## Bi1 In2 O6 Sb1 (Pmn21), uniaxial strain ε = -1% along [001]
r2SCAN meta-GGA results
remark: without LO-TO splitting
highest-frequency Γ mode without LO–TO splitting: 571 cm-1

## chalcopyrite CuInS2 (I-42d), +2% biaxial strain in the (001) plane
PET-MAD-S 1.6 (machine-learned potential) results
remark: without LO-TO splitting
highest-frequency Γ mode without LO–TO splitting: 307 cm-1
experiment: unstrained CuInS2 (I-42d): highest zone-centre phonon 328 cm⁻¹ (infrared spectroscopy)

## ordered PbSe0.8Te0.2 (R-3m), pressurized to 4 GPa
r2SCAN meta-GGA results
remark: without LO-TO splitting
highest-frequency Γ mode without LO–TO splitting: 160 cm-1

## Na2CdSiS3Te (Cm)
PET-MAD-S 1.6 (machine-learned potential) results
remark: without LO-TO splitting
highest-frequency Γ mode without LO–TO splitting: 532 cm-1

## ordered Cd0.2Zn0.8Se0.8Te0.2 (Imm2), pressurized to 1 GPa
HSE06 hybrid DFT results
remark: without LO-TO splitting
highest-frequency Γ mode without LO–TO splitting: 233 cm-1

## N1 Y3 Zn1 (Pmmm)
DFT (PBEsol) results
remark: without LO-TO splitting
highest-frequency Γ mode without LO–TO splitting: 451 cm-1

## Al4 Cd1 P4 Te1 (R3m), +2% strain along the [11-20] axis, no transverse cell relaxation
r2SCAN meta-GGA results
remark: without LO-TO splitting
highest-frequency Γ mode without LO–TO splitting: 446 cm-1

## ordered AuBr0.5I0.5 (P42cm)
HSE06+D3(BJ) results
remark: doubtful: it relaxed to a cell whose proportions differ from the given one's by over 8%; without LO-TO splitting
highest-frequency Γ mode without LO–TO splitting: 237 cm-1

## Ta2Ni (Fmmm)
HSE06 hybrid DFT results
remark: without LO-TO splitting
highest-frequency Γ mode without LO–TO splitting: 218 cm-1

## ordered Ga0.75Al0.25Sb (Amm2), uniaxial strain ε = +1.2% along [001]
r2SCAN meta-GGA results
remark: without LO-TO splitting
highest-frequency Γ mode without LO–TO splitting: 324 cm-1

## ordered In0.8Al0.2As0.2Sb0.8 (R3m)
DFT (PBEsol) results
remark: without LO-TO splitting
highest-frequency Γ mode without LO–TO splitting: 308 cm-1

## Ca2CdS3 (Immm)
r2SCAN+D3(BJ)-ATM results
remark: without LO-TO splitting
highest-frequency Γ mode without LO–TO splitting: 431 cm-1

## ordered Mg0.5Cd0.5Se (Pmn21)
DFT-LDA results
remark: without LO-TO splitting
highest-frequency Γ mode without LO–TO splitting: 278 cm-1

## Co1 Nb10 Rh1 (C2/m), (100) plane strained biaxially by +3%, remaining dimensions unchanged
DFT (PBEsol) results
remark: without LO-TO splitting
highest-frequency Γ mode without LO–TO splitting: 230 cm-1

## Au2Cu3 (I4/mmm), at 6 GPa
r2SCAN meta-GGA results
remark: without LO-TO splitting
highest-frequency Γ mode without LO–TO splitting: 221 cm-1

## F3 H2 P1 (Cmcm)
rVV10 results
remark: without LO-TO splitting
highest-frequency Γ mode without LO–TO splitting: 2566 cm-1

## In2 Rb1 (Imma)
r2SCAN meta-GGA results
remark: without LO-TO splitting
highest-frequency Γ mode without LO–TO splitting: 115 cm-1

## F2 O6 Sb2 Zr1 (P-3m1)
vdW-DF-cx results
remark: without LO-TO splitting
highest-frequency Γ mode without LO–TO splitting: 859 cm-1

## Cl1 F2 La1 (R-3m)
rVV10 results
remark: without LO-TO splitting
highest-frequency Γ mode without LO–TO splitting: 370 cm-1

## Al2 N1 P1 (P3m1)
vdW-DF3-opt1 results
remark: without LO-TO splitting
highest-frequency Γ mode without LO–TO splitting: 639 cm-1

## I5 In4 Rb1 (I4/m), (001) plane strained biaxially by +2.25%, remaining dimensions unchanged
r2SCAN meta-GGA results
remark: without LO-TO splitting
highest-frequency Γ mode without LO–TO splitting: 106 cm-1

## MgScPtCu (F-43m)
PET-OMAD-S (machine-learned potential) results
remark: without LO-TO splitting
highest-frequency Γ mode without LO–TO splitting: 286 cm-1

## rutile GeO2 (P42/mnm), +6.75% shear strain between [001] and [110]
PET-OMat-S+D3(BJ) (machine-learned potential) results
remark: without LO-TO splitting
highest-frequency Γ mode without LO–TO splitting: 806 cm-1
experiment: unstrained GeO2 (rutile, P42/mnm): highest zone-centre phonon 870 cm⁻¹ (B2g Raman)

## ordered AlP0.25As0.75 (Pmm2), uniaxial strain ε = -3% along [001]
DFT (PBEsol) results
remark: without LO-TO splitting
highest-frequency Γ mode without LO–TO splitting: 418 cm-1

## ordered In0.25Al0.75As0.75P0.25 (Pm)
DFT (PBEsol) results
remark: without LO-TO splitting
highest-frequency Γ mode without LO–TO splitting: 402 cm-1

## alpha′-CoFe, (110) plane strained biaxially by +2.4%, remaining dimensions unchanged
r2SCAN meta-GGA results
remark: without LO-TO splitting
highest-frequency Γ mode without LO–TO splitting: 268 cm-1

## Cr1 Ni4 Pd1 (F-43m), in the unit cell of WPdNi4
HSE06 hybrid DFT results
remark: without LO-TO splitting
highest-frequency Γ mode without LO–TO splitting: 439 cm-1

## Mo1 Ni4 (I4/m), (001) plane strained biaxially by +3%, remaining dimensions unchanged
HSE06 hybrid DFT results
remark: without LO-TO splitting
highest-frequency Γ mode without LO–TO splitting: 233 cm-1

## ordered PbS0.25Se0.5Te0.25 (R3m)
r2SCAN meta-GGA results
remark: without LO-TO splitting
highest-frequency Γ mode without LO–TO splitting: 233 cm-1

## La4O4TeS (Cmmm)
DFT (PBEsol) results
remark: without LO-TO splitting
highest-frequency Γ mode without LO–TO splitting: 535 cm-1

## Pb2Sn2S3Se (R-3m), -4.5% uniaxial strain along [0001], other dimensions held
MACE-MPA-0 (machine-learned potential) results
remark: without LO-TO splitting
highest-frequency Γ mode without LO–TO splitting: 238 cm-1

## Hf2RuCu (Fm-3m), +1.6% uniaxial strain along [110]
DFT (PBEsol) results
remark: without LO-TO splitting
highest-frequency Γ mode without LO–TO splitting: 164 cm-1